Computed values

## Ag3AsS3 (space group R3c), -2.4% biaxial strain in the (0001) plane
GGA-PBE results
remark: doubtful
conduction-band effective mass: 0.45 m_e

## ZrTiO4 (space group P-4m2), at 10 GPa
GGA-PBEsol results
softest optical mode frequency at q = 0 (negative if unstable): -129.9 cm^-1

## ScCu2InO4 (space group C2/m)
r²SCAN results
conduction-band effective mass: 0.54 m_e

## ordered Ge0.5Si0.5C (space group R3m)
SevenNet-l3i5 (machine-learned potential) results
elastic stiffness constant C44: 105.0 GPa

## NaLiNb2O6 (space group R3)
HSE06@PBE results
calculated bandgap: 5.23 eV

## SnGeTi2O8 (space group Pmmm), uniaxially strained by -0.8% along [001]
MACE-MPA-0 (machine-learned potential) results
average volume per atom: 10.9 Å³/atom

## SrSi6N8 (space group Imm2)
GGA-PBEsol results
remark: doubtful: the result may have an error that comes from the set-up or the analysis
conduction-band effective mass: 1.58 m_e

## bcc Fe (space group Im-3m)
LAK results
average volume per atom: 12.5 Å³/atom
measured: volume 11.78 Å³/atom (diffraction)

## eta2-AlCu (space group C2/m)
LDA results
minimum first-shell coordination distance d_min of Cu: 2.349 Å
maximum first-shell Cu–neighbour separation r_max: 2.724 Å

## HgZnPt2F12 (space group P-1)
PET-MAD-S 1.6 (machine-learned potential) results
isotropic shear modulus μ (Hill approximation): 18.21 GPa
E_Hill: 47.23 GPa
Poisson's ratio (Voigt–Reuss–Hill average): 0.297
vL (polycrystal): 3.000 km s⁻¹
vt (polycrystal): 1.612 km s⁻¹
Debye temperature from elastic constants: 227.3 K

## cubic double perovskite Sr2AlSbO6, at p = 5 GPa
HSE06@PBE results
calculated bandgap: 3.96 eV

## TiTaW2Mo4 (space group R-3m), biaxial ε∥ = -1%, (0001) plane
GGA-PBEsol results
average volume per atom: 15.5 Å³/atom